PtFeCa2Sr2O8 [Amm2] by r2SCAN-L => total magnetic moment per atom 0.29 Bohr magnetons per atom
Cu2Ti [P63/mmc] by HSE06 => total magnetic moment per atom 0.68 Bohr magnetons per atom
AlPtRhMn(110) surface [F-43m], 6.4 Å slab by HLE17 => total magnetic moment per atom 1.20 Bohr magnetons per atom
Mn3Sb, (111) film, thickness of about 9 Å, with substitution of the outermost Mn by Fe by r²SCAN => total magnetic moment per atom 1.86 Bohr magnetons per atom
Co3FeSc4(100) surface [I4/mmm], 6.5 Å slab by r²SCAN => total magnetic moment per atom 0.40 Bohr magnetons per atom
Pt3Co [Pm-3m] by r²SCAN => total magnetic moment per atom 0.78 Bohr magnetons per atom [observed: saturation moment per atom 0.7 μB]
Sc3Mn2PdGe3 [Amm2], (010) surface, 5.6 Å film by PBEsol (remark: not the ground state) => total magnetic moment per atom 0.80 Bohr magnetons per atom
Ni2PtFe3 [Pmma] by HISS => total magnetic moment per atom 1.89 Bohr magnetons per atom
CrSrBaO4(010) surface [P21/m], 14.4 Å slab by PBEsol => total magnetic moment per atom 0.29 Bohr magnetons per atom
GaRhFeZr(110) surface [F-43m], 8.6 Å slab by rMS-RPBEl => total magnetic moment per atom 0.27 Bohr magnetons per atom
Ni5Pt2Fe2(100) surface [C2/m], 12.0 Å slab by vdW-DF-cx => total magnetic moment per atom 1.10 Bohr magnetons per atom
VWTa2S8 [Pmm2] by r2SCAN+D3(BJ)-ATM => total magnetic moment per atom 0.19 Bohr magnetons per atom
CdMn3Ge2 [P6/mmm] by HSE06 => total magnetic moment per atom 1.86 Bohr magnetons per atom
CoAuK2O4(010) surface [Amm2], 6.6 Å slab by HSE06 => total magnetic moment per atom 0.25 Bohr magnetons per atom
Mn2ZnO6 [P-31m] by HSE06 => total magnetic moment per atom 0.44 Bohr magnetons per atom
Cu4Mn3Ge2(10-10) surface [P-62m], 6.0 Å slab by r²SCAN => total magnetic moment per atom 1.35 Bohr magnetons per atom
Ni4Co [C2/m] by PBEsol => total magnetic moment per atom 0.83 Bohr magnetons per atom
Bi2FeF8(010) surface [C2/m], 3.7 Å slab by PBEsol+SOC => total magnetic moment per atom 0.36 Bohr magnetons per atom
CoGe [Pnma], (100) surface, 13.4 Å film by vdW-DF-cx => total magnetic moment per atom 0.30 Bohr magnetons per atom
Ga4Ti2Tb(101) surface [I4/mmm], 8.4 Å slab by PBEsol => total magnetic moment per atom 0.89 Bohr magnetons per atom
Pd3V [Pm-3m] by BEEF-vdW => total magnetic moment per atom 0.33 Bohr magnetons per atom
FePt2Zn [P4/mmm], (110) surface, 7.8 Å film by HSE06 => total magnetic moment per atom 0.93 Bohr magnetons per atom
GaNiFe2 inverse Heusler alloy(110) surface, 8.0 Å slab by PBEsol => total magnetic moment per atom 1.25 Bohr magnetons per atom
FeWV2(110) surface [Fm-3m], 6.2 Å slab by r²SCAN (remark: doubtful) => total magnetic moment per atom 0.10 Bohr magnetons per atom
Zn2Cu2PdTi2 [R-3m] by PBEsol+SOC => total magnetic moment per atom 0.15 Bohr magnetons per atom
Hf2TaNbCr2N6 [C2] by MS1 => total magnetic moment per atom 0.38 Bohr magnetons per atom
chromium diarsenide (CrAs2) [Cmc21], (010) facet, 5.7 Å slab by LDA => total magnetic moment per atom 0.71 Bohr magnetons per atom
UGeO4 [I41/a] by PBEsol+SOC => total magnetic moment per atom 0.28 Bohr magnetons per atom
MnWIr6 [P-6m2] by HSE06 (remark: not the ground state) => total magnetic moment per atom 0.40 Bohr magnetons per atom
Pd2PuSi2(100) surface [I4/mmm], 6.1 Å slab by PBEsol+SOC (remark: not the ground state) => total magnetic moment per atom 1.02 Bohr magnetons per atom
SnPd2Tb [Fm-3m] by HSE06 => total magnetic moment per atom 1.53 Bohr magnetons per atom
Ni5Co [P-6m2] by HSE06 => total magnetic moment per atom 1.02 Bohr magnetons per atom